Simulation summary

| formula | space group | case | lab value | method | remark | result |
|---|---|---|---|---|---|---|
| K2Ga2As3 | P21/c, no. 14 | +1.5% uniaxial strain along [100] | - | DFT-HSE06 | - | calculated minimum direct energy gap 1.764 eV; hole eff. mass (directional harmonic avg.) 0.388 m0; strain-induced change in total energy 1.230 meV per atom; uniaxial tensile stress (negative in compression) 0.985 GPa |
| Sn2Pb3Se2Te3 | R-3m | - | - | vdW-DF2 | - | calculated minimum direct energy gap 0.341 eV |
| Ba3SrGe2O6 | P-3m1, no. 164 | - | - | DFT-HSE06 | - | calculated minimum direct energy gap 3.225 eV |
| Cs2TlAlCl6 | Fm-3m, no. 225 | -0.75% biaxial strain in the (111) plane | - | DFT-HSE06 | - | calculated minimum direct energy gap 5.202 eV; hole eff. mass (directional harmonic avg.) 1.190 m0; strain-induced change in total energy 0.211 meV per atom; average in-plane stress (σ_xx + σ_yy)/2 (tensile > 0) -0.139 GPa |
| In2TeS | Ima2, no. 46 | +2.4% biaxial strain in the (001) plane, other dimensions held | - | DFT-HSE06 | - | calculated minimum direct energy gap 0.611 eV |
| mixed-valence perovskite CsAuBr3 | - | -0.8% biaxial strain in the (001) plane | unstrained CsAuBr3 (I4/mmm): band gap 1.6 eV (optical measurement) | HSE06@PBE | - | calculated minimum direct energy gap 0.985 eV |
| MgHg3S4 | R3m, no. 160 | - | - | OFR2 | doubtful: the gap is so narrow that the bands may be crossed or inverted | calculated minimum direct energy gap 0.113 eV |
| Ga3AlP2SbAs | P1, no. 1 | at 1 GPa | - | DFT-HSE06 | - | calculated minimum direct energy gap 1.074 eV |
| Cu4ZrSnSe6 | Cm, no. 8 | - | - | DFT-HSE06 | - | calculated minimum direct energy gap 0.650 eV |
| BeCd3SeTe3 | Cm, no. 8 | - | - | DFT-r2SCAN | - | calculated minimum direct energy gap 1.274 eV |
| Ag2BrI | P4/mmm, no. 123 | - | - | DFT-HSE06 | - | calculated minimum direct energy gap 3.446 eV |
| ZrPt2Se6 | C2/m | +2.4% biaxial strain in the (001) plane | - | DFT-r2SCAN | - | calculated minimum direct energy gap 0.876 eV |
| Pb4ZnSeTe4 | Cm, no. 8 | - | - | DFT-r2SCAN | - | calculated minimum direct energy gap 1.102 eV |
| tetragonal BaTiO3 | P4mm, no. 99 | +2.4% uniaxial strain along [110] | unstrained BaTiO3 (tetragonal, P4mm): smallest direct gap 3.05 eV (single crystal, 298 K, from k^2 extrapolation, optical absorption edge) | GW (G₀W₀@PBE) | - | calculated minimum direct energy gap 3.379 eV |
| PbSnO3 | R-3, no. 148 | +4.5% uniaxial strain along [1-100], other dimensions held | unstrained PbSnO3 (Fd-3m): band gap 2.8 eV (powder, UV-vis diffuse reflectance) | DFT-HSE06 | - | calculated minimum direct energy gap 4.323 eV |
| CaTiF6 | Fm-3m, no. 225 | - | - | DFT (LDA) | - | calculated minimum direct energy gap 4.859 eV |
| Ga2Al8P4Sb5As | C2 | +2% biaxial strain in the (001) plane | - | DFT-HSE06 | - | calculated minimum direct energy gap 1.277 eV; strain-induced change in total energy 6.420 meV per atom; average in-plane stress (σ_xx + σ_yy)/2 (tensile > 0) 2.071 GPa |
| Cs2LiNF6 | Fm-3m, no. 225 | at 9 GPa | - | DFT-HSE06 | - | calculated minimum direct energy gap 4.399 eV; hole eff. mass (directional harmonic avg.) 3.006 m0 |
| C9H8INO2S | P-1, no. 2 | at 6 GPa | - | r2SCAN50+SOC | - | calculated minimum direct energy gap 5.770 eV |
| C6H3I2NSe3 | P-1, no. 2 | -1.5% uniaxial strain along [010] | - | DFT (LDA) | - | calculated minimum direct energy gap 0.486 eV |
| C7H4Cl2O | P21, no. 4 | +3% biaxial strain in the (001) plane, other dimensions held | - | r2SCAN+D4 | - | calculated minimum direct energy gap 3.115 eV |
| CaRhO6Br | P312, no. 149 | +1.2% biaxial strain in the (0001) plane | - | BLYP | doubtful: the gap is so narrow that the bands may be crossed or inverted | calculated minimum direct energy gap 0.295 eV |
| C6H4ClNO | P21 | - | - | DD-PBE0 | - | calculated minimum direct energy gap 2.733 eV |
| LaF2I | R-3m | +3% biaxial strain in the (0001) plane | - | rev-vdW-DF2 | doubtful: two programs disagree under rev-vdW-DF2 | calculated minimum direct energy gap 3.300 eV |
| MgZn3Te4 | P-4m2, no. 115 | - | MgZn3Te4 (alloy, F-43m): band gap 2.4 eV (UV-vis-NIR transmittance) | TASK | - | calculated minimum direct energy gap 2.893 eV |
| PS3F | Pc, no. 7 | +1.2% biaxial strain in the (100) plane | - | HSE06+D3 | - | calculated minimum direct energy gap 3.469 eV; hole eff. mass (directional harmonic avg.) 1.395 m0 |
| PbHg3Se3Te | Pmm2, no. 25 | - | - | DFT-HSE06 | - | calculated minimum direct energy gap 1.493 eV |
| PbAl2ZrO6 | Amm2 | - | - | WC | - | calculated minimum direct energy gap 3.312 eV |
| Rb2Al2Se3S | P1, no. 1 | - | - | DFT-HSE06 | - | calculated minimum direct energy gap 3.764 eV |
| KIrTe2 | R-3m | - | - | GW (G₀W₀@HSE06) | - | calculated minimum direct energy gap 1.995 eV |
| Pb4SnSe2Te3 | R-3m, no. 166 | +1.5% biaxial strain in the (0001) plane | - | DFT-HSE06 | - | calculated minimum direct energy gap 0.803 eV; strain-induced change in total energy 2.965 meV per atom; average in-plane stress (σ_xx + σ_yy)/2 (tensile > 0) 1.000 GPa |
| IF5 | Cmc21, no. 36 | at 3 GPa | - | HSE06+D3 | - | calculated minimum direct energy gap 6.228 eV |